Calculated properties

HfTiSn2S8 (C2/m), Sb substituting for S (next to 1 Hf and 2 Sn), 1 in 16 by AM05 -> computed largest gap near E_F 0.410 eV, computed gap between the highest occupied and lowest unoccupied levels 0.000 eV
rock-salt PbTe (Fm-3m), Bi substituting for Te, 1 in 16 by GGA-PBEsol -> computed largest gap near E_F 0.404 eV, computed gap between the highest occupied and lowest unoccupied levels 0.000 eV; vs expt.: undoped PbTe (rock salt, Fm-3m): band gap = 0.19 eV (4 K, earlier experiment)
MgO2Zn (P3m1, trigonal), point defect N_O (site 2 of 6), doped with 4.17% nitrogen by HSEsol -> computed largest gap near E_F 1.761 eV, computed gap between the highest occupied and lowest unoccupied levels 0.000 eV, net spin magnetization integrated over the cell 1 μ_B, max. atomic spin moment m_s 0.462 μ_B; vs expt.: Mg0.5Zn0.5O (alloy): band gap = 4.5 eV (film)
AlBN2 (P3m1, trigonal), neutral point defect V_N (next to 1 Al and 3 B), -1% biaxial strain in the (0001) plane, 36-atom supercell by r²SCAN (remark: doubtful) -> computed largest gap near E_F 1.744 eV